First-principles data

formula & symmetry & system & experiment & method & remark & result \\
\hline
post-perovskite GeMgO3 & Cmcm & - & GeMgO3 (Pbca): optical gap 5.68 eV (polycrystal, 295 K, diffuse reflectance) & evGW@r²SCAN & - & calculated E_gap 6.09 eV \\
Li2Se3Sn & Imm2 & - & - & hybrid DFT (HSE06) & - & calculated direct band gap 1.975 eV \\
Cu2SiSrTe4 & I222 & - & - & DFT (PBEsol) & doubtful: it relaxed to a cell whose proportions differ from the given one's by over 8% & E_f -0.38 eV per atom \\
BeCdO2 & I-42d & pressure: 12 GPa & - & N12-SX & - & calculated direct band gap 3.354 eV \\
YPdZnGe2 & I-4m2 & on the lattice of YPdZnSi2 & - & DFT (r2SCAN) & - & ρ(300 K) 15.5 μΩ·cm \\
As3SSc4 & Cmmm & - & - & DFT (PBEsol) & - & lowest zone-center optical phonon frequency (negative if imaginary) 112.9 cm^-1; λ 0.196; average distance an electron travels between collisions at 300 K 13.48 nm \\
BaCdS2 & R-3m & - & BaCdS2 (Pnma): volume 26.38 Å³/atom (diffraction) & PET-OMat-S (machine-learned potential) & - & volume 39.9 Å3/atom \\
Na5PS & P4/mmm & - & - & PBEsol+D3(BJ) & - & E_f -0.70 eV per atom \\